DFT results

Calculations on wurtzite boron nitride with DFT-PBEsol yield a cell volume per atom of 5.9 A^3/atom. Measurements on BN (F-43m) find a volume of 5.91 Å³/atom (diffraction). With rev-vdW-DF2, we obtain for orthorhombic Al3 Ni1 Ru2 (#47) a DOS within ~0.4 eV of E_F of 0.363 states/eV per atom. With DFT-r2SCAN, we obtain for tetragonal Si1 Ti1 (#119) a cell volume per atom of 15.9 A^3/atom. Calculations on orthorhombic Ge2 Lu1 Mg1 Sc1 (#65) with SevenNet-l3i5 (machine-learned potential) yield a bulk modulus B_0 of 76 GPa. With GW (G0W0@PBE), we obtain for orthorhombic ordered Sn0.5Ge0.5O2 (#65) (+2.25% shear strain between [010] and [001]) a calculated electronic band gap of 2.09 eV. With DFT-PBEsol, we obtain for monoclinic GaAlO3 (C2/m) a directionally averaged hole effective mass (harmonic mean) of 4.088 m0. Calculations on SiSn (F-43m) (+2% uniaxial strain along [111], other dimensions held) with PET-OMat-S (machine-learned potential) yield a lowest Γ-point phonon frequency excluding acoustic modes (imaginary reported as negative) of 325.4 cm⁻¹. Calculations on cubic carbon (C) (#227) (+1.5% biaxial strain in the (001) plane) with DFT-PBE yield a mean high-frequency relative permittivity of 5.795, a polarization-averaged long-wavelength refractive index of 2.407 and a signed birefringence (n_ε − n_ω) of -0.042. As measured, unstrained C (diamond, Fd-3m) has an electronic permittivity of 5.66 (square of optical refractive index) and a refractive index of 2.4173 (298 K, type I). As measured, unstrained C (graphite, P63/mmc) has a size of the birefringence of 0.5 (single crystal). Calculations on rhombohedral Al1 Ga2 Gd1 O6 (#146) (-0.75% uniaxial strain along [0001]) with MACE-MPA-0 (machine-learned potential) yield a cell volume per atom of 10.6 A^3/atom. Calculations on trigonal Cd5 Mg1 S3 Se3 (#156) with SevenNet-0 (machine-learned potential) yield a polycrystalline shear modulus in the Voigt-Reuss-Hill approximation of 14.68 GPa, a VRH Young's modulus of 39.94 GPa, a second-order elastic constant C11 of 67.39 GPa, a second-order elastic constant C12 of 39.74 GPa, a second-order elastic constant C13 of 34.13 GPa and a second-order elastic constant C33 of 76.83 GPa. Calculations on monoclinic Ag1 Co1 Te4 (#10) (+0.75% biaxial strain in the (001) plane) with rev-vdW-DF2 yield a lattice parameter a of 5.244 Å, a unit cell dimension b of 3.953 Å, a lattice constant c of 7.265 Å, a calculated density of 7.474 g/cm³, a ⟨d_NN⟩ of 2.602 Å and a shortest bond length from Co to its first coordination sphere of 2.543 Å. Calculations on WMoTe4 (P-6m2) with DFT (LDA) yield a directionally averaged hole effective mass (harmonic mean) of 1.242 m0. With DFT-PBE, we obtain for orthorhombic Cd2 S3 Zn1 (#44) (at 3 GPa) a cell volume per atom of 22.9 A^3/atom. With DFT-PBEsol, we obtain for rock-salt PbS (Fm-3m) (at 2 GPa) a lattice parameter a of 5.840 Å, a calculated density of 7.977 g/cm³, a ⟨d_NN⟩ of 2.920 Å and an average nearest-neighbor distance at the 6-coordinate Pb site of 2.920 Å. Measurements on PbS (cubic, Fm-3m) at ambient pressure find a density of 7500 kg/m³ (299 K). Measurements on PbS (rock-salt, Fm-3m) at ambient pressure find a = 5.91 Å (298 K). Calculations on SiGe (Cm) with PET-OMat-S (machine-learned potential) yield a cell volume per atom of 22.0 A^3/atom. Calculations on Ca2Mg4AsBi3 (Cm) (-1.2% uniaxial strain along [001]) with DFT-PBE yield a d_max from As to its first coordination shell of 2.780 Å and a mean lateral strain ε_lat of 0.322 %. With GFN1-xTB (tight binding), we obtain for trigonal S1 Se1 W1 (#156) a calculated electronic band gap of 0.78 eV. Measurements on S1 Se1 W1 (P3m1) find an optical gap of 1.89 eV (film, 1 layer, 4 K, reflectance contrast and photoluminescence). With EAM (force field), we obtain for C16 Zr2Ni (+1.6% biaxial strain in the (001) plane) a strain energy per atom of 3.987 meV per atom and an average in-plane normal stress (+ tensile, − compressive) of 2.221 GPa. With DFT-PBEsol, we obtain for orthorhombic dinickel germanide (-2.25% biaxial strain in the (001) plane) a cell volume per atom of 11.4 A^3/atom. Calculations on tetragonal As4 Ba8 H2 O1 (#139) with DFT-PBEsol yield an electron band mass of 0.21 m0. With PET-OMAD-S+D3(BJ) (machine-learned potential), we obtain for hexagonal Bi1 C2 V1 (#186) (remark: doubtful: it relaxed to a cell whose proportions differ from the given one's by over 8%; without LO-TO splitting) a highest Γ-point phonon frequency of 759 cm⁻¹. With DFT-PBE, we obtain for Mn5Rh8C4 (Amm2) a formation energy per atom of 0.26 eV atom⁻¹. Calculations on HfZr3C4 (Pm-3m) with SevenNet-0 (machine-learned potential) yield a cell volume per atom of 13.0 A^3/atom. Calculations on rhombohedral As1 In4 P2 Sb1 (#160) with r2SCAN0 yield a calculated direct band gap of 0.450 eV. Calculations on tetragonal Al2 As1 C1 Tl1 (#99) (+1% biaxial strain in the (001) plane) with DFT-PBE (remark: doubtful) yield a DOS within ~0.2 eV of E_F of 0.072 states/eV per atom. Calculations on trigonal Al1 In1 N4 Y2 (#156) (P3m1 order with 10% unlike pairs) with DFT-PBEsol yield a configurational energy relative to the ordered P3m1 structure containing 40% unlike pairs of -12.50 meV per atom. Calculations on trigonal N3 Nb1 Ti1 W1 (#156) with revTPSS yield a DOS within ~0.2 eV of E_F of 0.421 states/eV per atom. With MEAM (force field), we obtain for MnFe2Ni (P4/mmm) (-2% uniaxial strain along [001]) a strain energy per atom of 1.127 meV per atom and an applied uniaxial stress (σ > 0 for tension) of -1.461 GPa. Calculations on CuPt-ordered GaAlAs2 (R3m) with DFT-PBE yield a lattice parameter a of 4.060 Å, a lattice constant c of 19.88 Å, a calculated density of 4.328 g/cm³, a ⟨d_NN⟩ of 2.484 Å, a shortest bond length from As to its first coordination sphere of 2.481 Å and a d_max from As to its first coordination shell of 2.492 Å. With DFT-PBEsol, we obtain for BiAlO3 (R3m) a calculated direct band gap of 2.805 eV. With DFT-PBE, we obtain for orthorhombic Al1 N3 Sc2 (#71) (+1% uniaxial strain along [001]) a lattice parameter a of 3.084 Å, a unit cell dimension b of 4.450 Å, a lattice constant c of 9.329 Å, a calculated density of 4.123 g/cm³, a ⟨d_NN⟩ of 2.150 Å and a shortest bond length from Sc to its first coordination sphere of 2.184 Å. Calculations on orthorhombic Ag1 Au2 Sn1 (#38) (+4.5% uniaxial strain along [001]) with r2SCAN+D3(BJ) yield a cell volume per atom of 18.7 A^3/atom.